Computed values

Y2Te2S, neutral S-on-Te antisite in a sheet, 35-atom cell by rSCAN => ionization energy 6.1 eV
RuRh (R-3m), (11-20) surface, 6.7 Å film by MACE-MPA-0 (machine-learned potential) => surface formation energy 2.6 J/m2
SnGe2SiO8 (C2) by PBEsol (remark: doubtful: the cell and its end members may not have kept one structure) => Ge₃SiO₈–Sn₃SiO₈ mixing energy (C2 endmembers as reference) 45.68 meV atom⁻¹
Zr2Nb3CN4 (Cm), neutral N vacancy (site 3 of 4), 30-atom cell by r²SCAN => density of electronic states g(E) within roughly 0.4 eV on either side of the Fermi level 0.334 states/eV per atom
hexagonal LiCdC₁₂ (P6/mmm), mercury at the cadmium position, 1 in 4 by PBEsol => unit-cell edge length a 4.285 Å, c-axis length 10.63 Å, ⟨dNN⟩ (dopant site, 12-fold coordination) 3.730 Å, lattice volume change on a per-atom basis -0.221 %
rhombohedral CsKBr₂(112̄0) surface (R3̄m), 9.9 Å film by HSE06 => EA 1.4 eV
NbNi3 (Pmmn), (100) surface, 6.4 Å film by r²SCAN => theoretical band gap 0.0 eV
hexagonal RuPt(112̄0) surface (P6̄m2), 5.5 Å film by PBEsol => WF 5.0 eV
In2GaAl2As5 (R3m) by PBEsol => modulus of rigidity (Hill average) 33.67 GPa, Young's modulus E in the Hill approximation 85.94 GPa, C11 114.2 GPa, C12 40.67 GPa, C13 34.97 GPa
Se (C2), Bi substituting for Se (site 1 of 2), under +2% of biaxial strain in the (11-20) plane, 8.33% Bi by PBEsol => unit-cell edge length a 7.171 Å, unit cell dimension b 3.946 Å, c-axis length 5.239 Å, ⟨dNN⟩ (dopant site, 2-fold coordination) 2.771 Å, lattice volume change on a per-atom basis -0.055 %
AlSb (F-43m), neutral Sb vacancy, 32-atom cell, Sb-rich by PBEsol => formation enthalpy 3.6 eV
Bi2OSe2, neutral Se vacancy (4-fold site) in a sheet, 20-atom cell by PBE (remark: doubtful) => ionization energy 5.0 eV
orthorhombic AlBPN (I2₁2₁2₁) by PBEsol => P–neighbour distance averaged over the 4 closest atoms 2.201 Å
trigonal BeZn₂SSe₂(112̄0) surface (P3m1), 9.5 Å film by r²SCAN => theoretical smallest direct gap 2.893 eV
epsilon-TaN(101̄0) surface (P6̄2m), 16.5 Å film by PBEsol => surface formation energy 3.0 J/m2
tetragonal Ga₂SbAs (P4̄m2), neutral antimony vacancy, 32-atom cell, from the pure elements by r²SCAN (remark: doubtful) => formation enthalpy 3.1 eV
orthorhombic GeSc₂Se₂Te₂(0 1 0) surface (Imm2), 5.7 Å film by PET-MAD-S 1.6 (machine-learned potential) => surface formation energy 0.2 J/m2
trigonal WMoSe₄ (P3̄m1), neutral molybdenum vacancy, 36-atom cell by LDA => highest spin magnetic moment among all atomic sites 0.000 μ_B
cubic NaLi₃F₄ (Pm3̄m) by LDA (remark: doubtful: it includes the strain energy of another functional's geometry) => LiF–NaF mixing energy (Fm3̄m endmembers as reference) 76.31 meV atom⁻¹
PbCdSSe (R3m), (11-20) surface, 8.0 Å film by PBE => theoretical band gap 1.6 eV
triclinic SnSiGeO₆ (P1), neutral oxygen vacancy (site 1 of 6), 27-atom cell by PBEsol => maximum displacement of a host atom from its unrelaxed position 0.491 Å
orthorhombic Ba₂SrZr₂SnO₉ (Cmmm), nitrogen at the oxygen position (site 2 of 4), 1 in 18 by SevenNet-0 (machine-learned potential) => substitution energy 5.0 eV
orthorhombic Ag₂Ti₂SiGe (Pmn2₁), neutral titanium on the silver site (next to 2 Ag, 3 Ge, 1 Si and 6 Ti), 24-atom cell, from the pure elements by PET-OMat-S (machine-learned potential) => formation enthalpy -0.9 eV
orthorhombic Ti₂CoAuGe₂ (Pmn2₁) by PBEsol => unit-cell edge length a 3.790 Å, unit cell dimension b 6.305 Å, c-axis length 7.407 Å
beta-Sn (I4₁/amd) by PBEsol => density of electronic states g(E) within roughly 0.4 eV on either side of the Fermi level 0.480 states/eV per atom
ZnCdHfSnO6 (R3) by mBJ => theoretical band gap 4.1 eV
Rb2Sn4Cl5Br5 (Cm) by PBEsol (remark: doubtful) => electron effective mass 0.45 mₑ
trigonal Te(0001) surface, 6.0 Å film by PBEsol => theoretical band gap 0.5 eV [expt.: bulk Te (P3121): band gap 0.33 eV]
monoclinic TaNbP₂ (Pc) by PET-OMAD-S (machine-learned potential) => modulus of rigidity (Hill average) 101.1 GPa, Young's modulus E in the Hill approximation 257.5 GPa, Poisson's ratio νH in the Hill approximation 0.273, isotropic aggregate VP 6.005 km/s, vt (polycrystal) 3.354 km/s, elastic-constant Debye temperature TD 445.8 K
trigonal NbWS₃Se (P3m1), neutral tungsten on the selenium site, 24-atom cell, from the pure elements by optB88-vdW (remark: doubtful: it includes the strain energy of another functional's geometry) => formation enthalpy 4.6 eV
Fe2TiO5 (Cmcm), (001) surface, 5.1 Å film by PBE (remark: not the ground state) => WF 5.5 eV
tetragonal CoPtSi₄ (P4/mmm) by PBEsol => unit-cell edge length a 3.826 Å, c-axis length 5.806 Å, D_calc 7.158 g cm⁻³, average nearest-neighbor distance 2.349 Å, minimum interatomic distance 2.321 Å